DFT results

formula  symmetry  system  experiment  method  remark  volume [Å³/atom]
ZrPd₈ intermetallic  I4/mmm  -  -  EAM (force field)  -  16
Rb₂PbHfSe₄ (rubidium lead hafnium selenide)  P1̄  P2/m order  -  r²SCAN  -  30
Ga3AlN2As2  P3m1  -  -  GGA-PBEsol  -  16
Pb₂CdBi₂ intermetallic  I4/mmm  -  -  r²SCAN  doubtful: it relaxed to a cell whose proportions differ from the given one's by over 8%  38
BaPtCdGa₂ intermetallic  I4̄m2  -  -  MACE-MPA-0 (machine-learned potential)  -  23
magnetite (Fe₃O₄)  -  -  volume = 10.58 Å³/atom (diffraction)  r²SCAN  -  10
Ta₂Ru₄NiIr intermetallic  P4/mmm  -  -  SevenNet-0 (machine-learned potential)  -  15
rock-salt YO  -  -  -  GGA-PBEsol  -  13
ZrScZn₄ intermetallic  P6₃mc  -  -  HSE  -  17
GaBN₂  P6̄m2  at 1 GPa  -  LDA  doubtful: it relaxed to a cell whose proportions differ from the given one's by over 8%  12
Cr8Co  I4/mmm  -1.2% uniaxial strain along [100]  -  GGA-PBEsol  -  11
NiZn₂O₄ (nickel zinc oxide)  Imma  -1.5% biaxial strain in the (010) plane  -  r²SCAN  -  10
NbMnC  P-62m  -  -  PET-OMat-S (machine-learned potential)  -  11
LiIrNiGa intermetallic  F4̄3m  -  -  GGA-PBEsol  -  12
LaYSn₂Sb₂O₁₂  P31m  +2.25% biaxial strain in the (0001) plane  -  GGA-PBEsol  -  14
Ca3SiO  Imma  -4.5% biaxial strain in the (010) plane  unstrained Ca3SiO (Pnma): volume = 20.98 Å³/atom (diffraction)  GAM  -  20
Y₄AuZn intermetallic  P4/mmm  -  -  BEEF-vdW  -  27
La₂PdCu intermetallic  P4/mmm  -  -  MS-PBEl  -  24
ordered Na₀.₅Li₀.₅GeCl₃  R3  -  -  r²SCAN  -  27
Nb₆W intermetallic  R3̄  -  -  r²SCAN  -  18
Au2CoSn  F-43m  -  -  GGA-PBEsol  -  17
MoAl5  P6322  -  volume = 15.43 Å³/atom (diffraction)  HSE  -  15
ordered Mg₀.₂Cd₀.₄Hg₀.₄Te  I4̄m2  -  -  r²SCAN  -  35
Ni₂CuSn intermetallic  P4/mmm  -  Ni2CuSn (Fm-3m): volume = 13.05 Å³/atom (diffraction)  r²SCAN  -  13
C₄N₅Se₃  P1̄  -1% biaxial strain in the (001) plane  -  rVV10  -  14
NbCo6Ti5  Cmmm  -  -  SevenNet-l3i5 (machine-learned potential)  -  13
C10H2F4O2S  P-1  at 1 GPa  C10H2F4O2S (P-1) at ambient pressure: volume = 11.88 Å³/atom (120 K, diffraction)  rVV10  -  11
CdPt₅Pd₂ intermetallic  I4/mmm  -  -  SOGGA11  -  16
Hf₂Ti₄AuSb (hafnium titanium gold antimonide)  Pm  -  -  PET-OMat-S (machine-learned potential)  -  19
Co₂Ag₃Cu₃ intermetallic  Amm2  -  -  r²SCAN  -  14
Co₃CuNi₄ intermetallic  Cm  -  -  MACE-MPA-0 (machine-learned potential)  -  11
CaO₆Cl₂  C2/c  -  -  r²SCAN  -  14